GeSiO$_4$ (No. 65)
functional: PBEsol+D3
volume per atom: 8.7 Å^3/atom

SnGeSi$_2$O$_8$ (No. 6), (100) in-plane biaxial strain of -0.75%
functional: r2SCAN
volume per atom: 9.1 Å^3/atom

TiFeInO$_4$ (No. 74)
functional: PBE+U
maximum local spin moment: 3.740 μ_B

AlGa$_2$N$_3$ (No. 156), (0001) in-plane biaxial strain of +3%
functional: LDA+SOC
calculated E$_{gap}$: 2.03 eV
observed: AlGa2N3 (alloy, P63mc): band gap = 4.09 eV (film, photoluminescence peak)

zinc-blende AlN
functional: PBE+D4
remark: without LO-TO splitting
highest-frequency Γ mode without LO–TO splitting: 658 cm-1
observed: AlN (F-43m): highest zone-centre phonon = 646 cm⁻¹ (film, infrared spectroscopic ellipsometry)

VTaN (No. 129)
functional: r2SCAN
density of electronic states g(E) within roughly 0.2 eV on either side of the Fermi level: 0.460 states/eV per atom

Sn$_2$NiAg$_5$ (No. 6), (100) biaxial strain, ε$_∥$ = +3.6%, ε$_⊥$ = 0
functional: PBEsol
mean nearest-neighbour distance: 2.815 angstrom
distance from nickel to the closest atom in its first coordination shell: 2.672 angstrom
longest Ni–X distance (X = first-shell neighbor): 3.374 angstrom

Ga$_2$InScO$_6$ (No. 146), (0001) in-plane biaxial strain of -1.5%
functional: LDA
volume per atom: 10.4 Å^3/atom

TiSnPb$_2$O$_6$ (No. 160)
functional: PBE0
calculated minimum vertical band gap: 4.828 eV

rutile GeO$_2$ (No. 136), under uniaxial strain of +1% in the [001] direction
functional: rigid-ion Morse (force field)
remark: without LO-TO splitting
highest-frequency Γ mode without LO–TO splitting: 972 cm-1
observed: unstrained GeO2 (rutile-type, P42/mnm): highest zone-centre phonon = 873 cm⁻¹ (300 K, micro-Raman spectroscopy)

PtFeAs (No. 189), (0001) in-plane biaxial strain of -3.6%
functional: PBE
volume per atom: 15.0 Å^3/atom

In$_2$Na$_2$GeS$_6$ (No. 9), ε = +2.25% along [100], all other strain components zero
functional: PBE
average electron effective mass: 0.29 m_0

2H-SiC (No. 186)
functional: SevenNet-l3i5 (machine-learned potential)
bulk modulus: 216 GPa
observed: SiC (zinc-blende (B3, 3C), F-43m): bulk modulus = 221 GPa (powder, 300 K, in situ synchrotron XRD)

In$_3$P$_2$As (No. 156)
functional: r2SCAN
G$_{VRH}$: 32.39 GPa
Hill Young's modulus E$_H$: 83.25 GPa
c$_{11}$: 114.8 GPa
c$_{12}$: 42.98 GPa
c$_{13}$: 35.70 GPa

PbCdTe2 (R-3m)
functional: PET-OMAD-S (machine-learned potential)
remark: without LO-TO splitting
highest-frequency Γ mode without LO–TO splitting: 122 cm-1

rock-salt NbC (No. 225), (111) biaxial strain, ε$_∥$ = -4.5%, ε$_⊥$ = 0
functional: r2SCAN
calculated E$_{gap}$: 0.00 eV
observed: unstrained NbC (NaCl type, Fm-3m): band gap = 0 eV (a metal, no gap)

Nb$_2$TaTiN$_4$ (No. 10), external pressure of 2.5 GPa
functional: PBEsol
density of electronic states g(E) within roughly 0.2 eV on either side of the Fermi level: 0.462 states/eV per atom

AlPS$_2$Te$_2$ (No. 5), (001) in-plane biaxial strain of +1.5%
functional: HSE06
calculated minimum vertical band gap: 1.052 eV

In$_3$Pd (No. 194)
functional: SevenNet-0 (machine-learned potential)
remark: doubtful: it relaxed to a cell whose proportions differ from the given one's by over 8%
volume per atom: 25.5 Å^3/atom

VNbTa$_2$O$_{10}$ (No. 6), under uniaxial strain of +3% in the [100] direction
functional: MACE-MPA-0 (machine-learned potential)
volume per atom: 14.2 Å^3/atom

K2ClBr (R-3m)
functional: r2SCAN+rVV10
volume per atom: 32.6 Å^3/atom

Sr2ZrNbO6 (P4/mmm)
functional: SevenNet-l3i5 (machine-learned potential)
volume per atom: 14.2 Å^3/atom

CaCu5-type Ni$_5$La, external pressure of 4 GPa
functional: LDA
remark: doubtful
magnetic moment per atom: 0.00 μB/atom

MnK$_2$F$_4$ (No. 139), (001) in-plane biaxial strain of +1%
functional: PBE+U
magnetic moment per atom: 0.00 μB/atom

ZnS (No. 181)
functional: PET-MAD-S 1.6 (machine-learned potential)
lowest zone-center optical phonon frequency (negative if imaginary): 65.43 cm-1

PtVS$_2$Se$_2$, ultrathin sheet
functional: HSE06
maximum local spin moment: 1.653 μ_B

CuAl2-type NiTa$_2$
functional: PBE
remark: doubtful: it includes the strain energy of another functional's geometry
ΔH$_f$: -0.24 eV per atom

cristobalite-like BPO$_4$
functional: RPBE
average electron effective mass: 0.59 m_0

La$_2$O$_3$ (No. 191), (0001) in-plane biaxial strain of +1%
functional: PBEsol
length of lattice vector a: 6.362 angstrom
lattice constant c: 3.238 angstrom
ρ$_{calc}$: 4.766 g cm⁻³
mean nearest-neighbour distance: 2.448 angstrom
distance from oxygen to the closest atom in its first coordination shell: 2.448 angstrom
longest O–X distance (X = first-shell neighbor): 2.448 angstrom
observed: unstrained La2O3 (P-3m1): density = 6500 kg/m³, or 6.5 g/cm³

MnSe (No. 194)
functional: SCAN
magnetic moment per atom: 0.00 μB/atom

Ti$_3$Zr$_2$Ba$_2$O$_{12}$ (No. 148), under uniaxial strain of +3% in the [11$\bar{2}$0] direction
functional: PBEsol
ΔE vs. the undeformed cell: 6.645 meV atom⁻¹
uniaxial stress (tension positive): 5.723 GPa

Zn$_2$MgS$_2$Se (No. 156)
functional: PBEsol
calculated minimum vertical band gap: 1.572 eV